First-principles data

Task: estimate the r2SCAN result for the (101) surface of Y5Ir3 (P4/ncc).
Answer: electron work function 3.05 eV

Q: What does the study of doping limits (r2SCAN+rVV10, against HSE06's band edges) give for As3Cd2SbSn2 (C2)?
A: The depth of the n-type pinning level below the bottom of the conduction band is -0.67 eV, the EF − EV at the p-type doping limit is -0.06 eV and the doping limit (lesser of n-type and p-type) is -0.67 eV.

Q: What does r2SCAN give for TbCu3Te3 (R-3)?
A: The rigidity modulus is 12 GPa and the elastic modulus is 33 GPa.

Q: What does r2SCAN+rVV10 give for BSeW (R-3m)?
A: The bulk elastic modulus is 84 GPa.

Task: estimate the r2SCAN+rVV10 result for BaGaN (C2/m).
Answer: formation energy per atom -0.67 eV per atom

Task: estimate the r2SCAN result for Ho5Tl3 (P63/mcm) (remark: 4f levels left out).
Answer: computed energy band gap 0.00 eV

Q: What does r2SCAN+rVV10 give for Cu4TeSe3 (Pmn21)?
A: The total magnetic moment per atom is 0.00 μB/atom.

Q: What does PBEsol give for GaGe3HfSc (Amm2)?
A: The density is 8.11 g/cc, the ΔE vs. competing phases is 20 meV/atom and the N(EF) is 0.39 per eV per atom.

Q: What does an optimally tuned hybrid with spin-orbit coupling give for MgO4SnZn (Imma)?
A: The computed energy band gap is 4.96 eV.

Task: estimate the HSE06 result for CoAl2O4 (cobalt aluminate) (Fd-3m).
Answer: computed energy band gap 5.09 eV
Experiment gives CoAl2O4 (Fd-3m) a band gap of 3.9 eV (powder, nanostructure, diffuse reflectance).

Q: What does HSE06 give for layered perovskite KLaO4Ti?
A: The computed smallest direct band-gap energy Eg,dir is 4.26 eV, the computed band gap with SOC is 4.12 eV, the density is 4.86 g/cc and the ΔE vs. competing phases is -10 meV/atom.
When it is measured, the band gap is 4.09 eV (powder).

Q: What does r2SCAN give for Cd2Hg2MgTe5 (C2)?
A: The bulk elastic modulus is 39 GPa.